DFT results

crystal, space group, case, method, remark, result, measured
TiSi3C4, No. 156, -, GFN1-xTB (tight binding), -, hole conductivity effective mass (directional harmonic mean) 1.326 mₑ; GH 88.89 GPa; Hill-averaged Young's modulus 230.5 GPa; stiffness matrix element C11 355.8 GPa; stiffness matrix element C12 132.0 GPa, -
TaW3Mo2N6, P3m1, -, DFT (PBEsol), -, atomic volume 10.1 Å³ per atom, -
thortveitite-type Mg2As2O7, -, "+2% biaxial strain in the (001) plane, other dimensions held", SevenNet-0 (machine-learned potential), -, ΔE vs. the undeformed cell 6.337 meV atom⁻¹; average of the two in-plane principal stresses (tension taken as positive) 3.953 GPa, -
BaSrTe2O6, No. 6, "+3% biaxial strain in the (001) plane, other dimensions held", DFT-LDA, -, average nearest-neighbor distance 2.048 Å; minimum first-shell coordination distance d_min of O 1.886 Å; d_max from O to its first coordination shell 1.902 Å, -
AuCuGe2, No. 164, -1% biaxial strain in the (10-10) plane, PET-MAD-S 1.6 (machine-learned potential), -, atomic volume 17.2 Å³ per atom, -
DyPtBi, No. 216, -, DFT (PBE), -, atomic volume 26.0 Å³ per atom, -
Li2BiVO6, No. 83, at 6 GPa, PET-OMAD-S (machine-learned potential), -, atomic volume 10.6 Å³ per atom, -
HfCrSb2, No. 164, +2% biaxial strain in the (0001) plane, rSCAN, -, electronic density of states near the Fermi level (within about 0.4 eV) 0.533 states/eV per atom; highest spin moment of any atom 3.235 μB, -
rutile MoO2, P42/mnm, -, DFT (PBEsol), -, electronic density of states near the Fermi level (within about 0.2 eV) 0.453 states/eV per atom; spin polarisation of the electronic states near the Fermi level 36.95 %; highest spin moment of any atom 1.401 μB, -
CaZn2P2, No. 164, -, PET-MAD-S 1.6 (machine-learned potential), -, lowest zone-centre optic mode frequency (negative when imaginary) 93.26 1/cm, -
HfPtS4, P2/m, -, PET-MAD-S 1.6+D3(BJ) (machine-learned potential), -, atomic volume 20.5 Å³ per atom, -
tetragonal BaTiO3, No. 99, at 8 GPa, r2SCAN0, -, computed Eg (direct) 4.504 eV, "BaTiO3 (tetragonal, P4mm) at ambient pressure: smallest direct gap 3.05 eV (single crystal, 298 K, from k^2 extrapolation, optical absorption edge)"
B2 RuGa, No. 221, -, rev-vdW-DF2, without LO-TO splitting, maximum zone-center phonon frequency (no LO-TO splitting) 207 1/cm, -
LiCrO2, No. 12, -, r2SCAN meta-GGA, -, highest spin moment of any atom 2.380 μB, "LiCrO2 (R-3m): ordered moment 2.68 μB (for Cr, neutron diffraction)"
Pd2InBi, No. 31, -, PET-OMAD-S (machine-learned potential), -, atomic volume 19.4 Å³ per atom, -
SnSi5Ge6, No. 25, -, r2SCAN meta-GGA, doubtful: it includes the strain energy of another functional's geometry, E_form 0.04 eV/atom, -